[r2SCAN+rVV10] orthorhombic Be2K2TeS4 [Cccm, No. 66]: formation enthalpy = -1.01 eV atom⁻¹
[r2SCAN+D4] orthorhombic CeBiO6I [Pca21, No. 29]: static εr = 27.6
[r2SCAN+rVV10] LiCrS2 [I41/amd]: V/N = 15.4 Å3/atom; vs lab value: LiCrS2 (P-3m1): volume = 15.57 Å³/atom (diffraction)
[linear response in PBEsol] orthorhombic PtBaGe2 [Cmcm, No. 63]: λep = 0.62
[GGA-PBEsol] tetragonal ZnAgPO4 [I-4, No. 82]: maximum e33 over all orientations = 0.66 C/m2, maximum longitudinal piezoelectric strain coefficient d = 17.2 pC/N, maximum piezoelectric voltage constant g33 over all directions = 198.6 mV m/N, max. piezoelectric d_shear over all cuts = 53.7 pC/N, hydrostatic piezoelectric coefficient dh = 0.0 pC/N, maximum thickness-extensional electromechanical coupling coefficient k_t² = 6.6 %
[PBEsol, averaged at 300 K] orthorhombic CaGeN2 [Pna21, No. 33]: average effective mass of holes = 3.46 m_0
[PBEsol, Reuss's bound at 300 K] orthorhombic Ni2Co7Gd3B6 [Cmmm, No. 65]: PBEsol-calculated K_Reuss at 300 K = 210.2 GPa
[r2SCAN+rVV10] tetragonal CuScP2 [P4/nmm, No. 129]: net magnetic moment μ = 0.00 μB/atom